Calculated properties

| Crystal | Symmetry | Case | Theory | Volume [Å3/atom] | lab value |
|---|---|---|---|---|---|
| GaCo4Ge3 | R3 | - | DFT (r2SCAN) | 12 | - |
| Ga3Ni2Ca | Cmcm | - | DFT (r2SCAN) | 16 | - |
| RbKO2H2 | P21 | - | r2SCAN+rVV10 | 14 | - |
| triclinic Mo2Ag2O7 | - | - | r2SCAN+U | 13 | volume = 13.36 Å³/atom (diffraction) |
| Ti2Ga2Mg2O9 | P-3c1 | spin polarisation off | r2SCAN+U+rVV10 | 10 | - |
| ilmenite-type SnMgO3 | R-3 | - | DFT (r2SCAN) | 11 | - |
| Ta3Si2 | P4/mbm | - | DFT (r2SCAN) | 16 | - |
| HfTa3Si2 | Fmm2 | - | DFT (r2SCAN) | 17 | - |
| K3AsO4 | I-42m | - | DFT (r2SCAN) | 19 | K3AsO4 (Cccm): volume = 15.93 Å³/atom (diffraction) |
| Rh15La5B4 | P4/mmm | - | DFT (r2SCAN) | 16 | - |
| ZnNdAsO | P4/nmm | - | DFT (r2SCAN) | 18 | - |
| CdAg2SiTeS3 | Cm | - | DFT (r2SCAN) | 24 | - |
| Fe3Pd4 | C2/m | - | DFT (r2SCAN) | 14 | - |
| KC6O3NH4 | P21/c | - | HSE06+D3 | 11 | - |
| TcMoTa2 | Fm-3m | - | DFT (r2SCAN) | 16 | - |
| Ca4AsCl5 | Cmmm | - | DFT (r2SCAN) | 28 | - |
| Ga3Mn2 | I4/mmm | - | DFT (r2SCAN) | 15 | - |
| ScNiP | Pnma | - | DFT (r2SCAN) | 14 | - |
| AgYBaSe3 | Cmcm | - | r2SCAN+rVV10 | 27 | volume = 26.36 Å³/atom (diffraction) |
| RbHSeO3 | P-1 | - | DFT (r2SCAN) | 16 | - |
| anti-K2NiF4-type Sr4P2O | - | - | r2SCAN+rVV10 | 26 | - |
| NaC6H3O4N2·2H2O | P-1 | - | DFT (r2SCAN) | 10 | volume = 10.24 Å³/atom (295 K, diffraction) |
| hexagonal GaNiMn | P63/mmc | - | DFT (r2SCAN) | 13 | - |
| CsNa2F3 | Immm | - | DFT (r2SCAN) | 17 | - |
| InLa2 | P-6m2 | - | DFT (r2SCAN) | 33 | - |
| Na2P | C2/m | - | DFT (r2SCAN) | 22 | - |
| AlZn2Zr2 | P4/mbm | - | DFT (r2SCAN) | 18 | - |
| Cd2Mg2Te3Se | Cm | - | r2SCAN+rVV10 | 32 | - |
| ordered Mg0.5Cd0.5 | Pmma | - | DFT (r2SCAN) | 21 | volume = 21.31 Å³/atom (diffraction) |
| Nb4O5 | P42/nmc | - | DFT (PBEsol) | 12 | volume = 11.83 Å³/atom (diffraction) |
| ScBa2SbO6 | Fm-3m | - | DFT (r2SCAN) | 14 | - |
| CdCuAgSiSe4 | I-4 | - | DFT (r2SCAN) | 24 | - |